Q: What does SevenNet-l3i5 (machine-learned potential) give for CuHgO2 in P3m1 (remark: doubtful: it relaxed to a cell whose proportions differ from the given one's by over 8%; without LO-TO splitting)?
A: The highest-frequency Γ mode without LO–TO splitting is 483 1/cm.

Q: What does MACE-MPA-0 (machine-learned potential) give for Nb3ZrC2N2 in Pm, #6 (remark: without LO-TO splitting)?
A: The highest-frequency Γ mode without LO–TO splitting is 528 1/cm.

Q: What does MACE-MPA-0 (machine-learned potential) give for FeMn in P4/mmm, #123 (uniaxial strain ε = +2.4% along [001]) (remark: without LO-TO splitting)?
A: The highest-frequency Γ mode without LO–TO splitting is 129 1/cm.

Task: estimate the PBEsol result for Al2Si2O7 in Fd-3m, #227 (external pressure of 6 GPa) (remark: without LO-TO splitting).
Answer: highest-frequency Γ mode without LO–TO splitting 999 1/cm

Task: estimate the PBEsol result for ordered Mg0.5Cd0.25Zn0.25O in Pm, #6 (+1.6% biaxial strain in (001), no Poisson relaxation) (remark: without LO-TO splitting).
Answer: highest-frequency Γ mode without LO–TO splitting 553 1/cm

Task: estimate the PBEsol result for SC16 gallium(III) arsenide (external pressure of 2 GPa) (remark: doubtful; without LO-TO splitting).
Answer: highest-frequency Γ mode without LO–TO splitting 260 1/cm
In experiments on GaAs (F-43m) at ambient pressure, the highest zone-centre phonon is 267.5 cm⁻¹ (zone-centre TO phonon).

Task: estimate the SevenNet-l3i5 (machine-learned potential) result for MgNaSb in P4/nmm, #129 (-3.6% (001) biaxial strain) (remark: without LO-TO splitting).
Answer: highest-frequency Γ mode without LO–TO splitting 230 1/cm

Task: estimate the PET-OMat-S (machine-learned potential) result for ZrWC2 in P-6m2 (remark: without LO-TO splitting).
Answer: highest-frequency Γ mode without LO–TO splitting 683 1/cm

Q: What does LDA give for ordered In0.4Ga0.6As in I-4m2, #119 (remark: without LO-TO splitting)?
A: The highest-frequency Γ mode without LO–TO splitting is 268 1/cm.
In the lab, In0.4Ga0.6As (alloy, F-43m) shows a highest zone-centre phonon of 260 cm⁻¹ (far-infrared reflectivity).

Task: estimate the PBEsol result for barium plumbate in Imma, #74 (uniaxial strain ε = +0.5% along [100]) (remark: without LO-TO splitting).
Answer: highest-frequency Γ mode without LO–TO splitting 590 1/cm

Task: estimate the SevenNet-0 (machine-learned potential) result for Hf3LaSrLiO9 in P3m1, #156 (remark: without LO-TO splitting).
Answer: highest-frequency Γ mode without LO–TO splitting 848 1/cm

Task: estimate the r2SCAN result for ordered Sc0.5Ga0.5N in R-3m, #166 (remark: without LO-TO splitting).
Answer: highest-frequency Γ mode without LO–TO splitting 682 1/cm

Task: estimate the MACE-MPA-0 (machine-learned potential) result for Ga3O4Cl in P4/mmm, #123 (remark: without LO-TO splitting).
Answer: highest-frequency Γ mode without LO–TO splitting 689 1/cm

Task: estimate the EAM (force field) result for B2 nickel monoaluminide (+0.8% (110) biaxial strain) (remark: without LO-TO splitting).
Answer: highest-frequency Γ mode without LO–TO splitting 325 1/cm

Task: estimate the PBE result for a sheet of WSe2 (remark: without LO-TO splitting).
Answer: highest-frequency Γ mode without LO–TO splitting 299 1/cm

Task: estimate the r2SCAN result for Al3As2Sb in P3m1, #156 (+1% (0001) biaxial strain) (remark: without LO-TO splitting).
Answer: highest-frequency Γ mode without LO–TO splitting 375 1/cm

Task: estimate the PET-OMat-S (machine-learned potential) result for CuNi4Co3 in P4mm, #99 (remark: without LO-TO splitting).
Answer: highest-frequency Γ mode without LO–TO splitting 279 1/cm

Task: estimate the Stillinger-Weber (force field) result for ordered Hg0.5Zn0.5Te in P3m1, #156 (remark: without LO-TO splitting).
Answer: highest-frequency Γ mode without LO–TO splitting 266 1/cm

Q: What does revPBE give for Sn4PdAu3 in P-3m1, #164 (remark: without LO-TO splitting)?
A: The highest-frequency Γ mode without LO–TO splitting is 164 1/cm.

Task: estimate the MACE-MPA-0 (machine-learned potential) result for ordered In0.5Ga0.5N in P3m1, #156 (remark: without LO-TO splitting).
Answer: highest-frequency Γ mode without LO–TO splitting 634 1/cm

Q: What does RPBE give for MoLiCsSe4 in F-43m, #216 (remark: without LO-TO splitting)?
A: The highest-frequency Γ mode without LO–TO splitting is 341 1/cm.

Task: estimate the rev-vdW-DF2 result for rock-salt TiC in Fm-3m (remark: without LO-TO splitting).
Answer: highest-frequency Γ mode without LO–TO splitting 518 1/cm

Task: estimate the PBE+D3(BJ) result for ordered W0.5Mo0.5S0.75Se1.25 in P3m1, #156 (external pressure of 8 GPa) (remark: without LO-TO splitting).
Answer: highest-frequency Γ mode without LO–TO splitting 456 1/cm

Task: estimate the SevenNet-0 (machine-learned potential) result for RuCoNi2Si8 in R3m (remark: without LO-TO splitting).
Answer: highest-frequency Γ mode without LO–TO splitting 376 1/cm